Calculated properties

We ran DFT (PBEsol) on a sheet of In2GaSe3 (-1% uniaxial strain along a shortest lattice vector) and found that its in-plane strain perpendicular to the loading direction is 0.278 %. We ran SevenNet-0 (machine-learned potential) on BaPbTi₂O₆ (space group #38) and found that its volume per atom is 13.3 Å³/atom. When copper aluminum ditelluride (space group #156) (-1% equibiaxial strain in (0001)) is calculated with LAK, the volume per atom is 28.6 Å³/atom. When TaNbRu₂ (space group #123) (-1.2% equibiaxial strain in (001)) is calculated with PET-OMat-S (machine-learned potential), the wavenumber of the lowest-lying optical phonon at the Brillouin zone centre (negative if imaginary) is 104.9 1/cm. We ran PET-MAD-S 1.6 (machine-learned potential) on InAlBi₂ (space group #115) (+2.4% equibiaxial strain in (001)) and found that its total energy per atom referenced to zero strain is 7.184 meV/atom and its half-trace of the in-plane stress tensor (compression negative) is 1.350 GPa. We ran PBE+D3(BJ) on Al₂AsSb (space group #31) and found that its hole eff. mass (directional harmonic avg.) is 0.338 m_0. We ran WC on D022 titanium trialuminide and found that its density of states within about 0.2 eV of the Fermi energy is 0.431 states/eV per atom and its avg. Fermi velocity v_F is 4.712 10⁵ m/s. As measured, unstrained NaI (Fm-3m) has a volume of 33.90 Å³/atom (diffraction). We ran PBE+D3 on sodium iodide (space group #225) (-4.5% [111] uniaxial strain) and found that its volume per atom is 32.4 Å³/atom. When RuCo₃Si₈ (space group #65) (-1.5% equibiaxial strain in (001)) is calculated with DFT (PBEsol) (remark: doubtful), the total energy per atom referenced to zero strain is 4.967 meV/atom. When V₂AgB₂ (space group #63) is calculated with DFT (PBE), the volume per atom is 10.9 Å³/atom. When MgCd₃Te₄ (space group #38) is calculated with DFT (PBE), the wavenumber of the lowest-lying optical phonon at the Brillouin zone centre (negative if imaginary) is 26.77 1/cm. When InScO3 (space group R32) is calculated with MACE-MPA-0 (machine-learned potential) (remark: without LO-TO splitting), the highest-frequency Γ mode without LO–TO splitting is 590 1/cm.